[r²SCAN+D3] D022 TaAl3 (#139): average volume per atom = 15.4 Å^3/atom [observed: volume 15.75 Å³/atom (293 K, diffraction)]
[GGA-PBEsol] La3Si2 (#127): average volume per atom = 26.8 Å^3/atom
[r²SCAN] NaH (Fm-3m): average volume per atom = 13.7 Å^3/atom [observed: volume 14.53 Å³/atom (diffraction)]
[vdW-DF2] TmAu3 (Pmmn): average volume per atom = 22.2 Å^3/atom [observed: volume 18.83 Å³/atom (diffraction)]
[GGA-PBE] Y5Pb3 (P63/mcm): average volume per atom = 29.7 Å^3/atom
[revPBE] cubic BaTiO3 (#221): average volume per atom = 13.2 Å^3/atom [observed: volume 13.61 Å³/atom (diffraction)]
[BEEF-vdW] full-Heusler Ni2HfSn (#225): average volume per atom = 15.7 Å^3/atom [observed: volume 15.19 Å³/atom (diffraction)]
[HSE06] CaV2O6 (#12) (remark: it relaxed far from the starting structure): average volume per atom = 15.1 Å^3/atom
[AM05] scacchite (MnCl2) (R-3m) (remark: it relaxed far from the starting structure): average volume per atom = 35.4 Å^3/atom
[r²SCAN+D3] In (I4/mmm): average volume per atom = 25.6 Å^3/atom [observed: volume 26.14 Å³/atom (diffraction)]
[rev-vdW-DF2] B6P (#166): average volume per atom = 8.7 Å^3/atom
[GGA-PBE] tetragonal spinel LiZnNbO4: average volume per atom = 11.4 Å^3/atom [observed: volume 11.07 Å³/atom (293 K, diffraction)]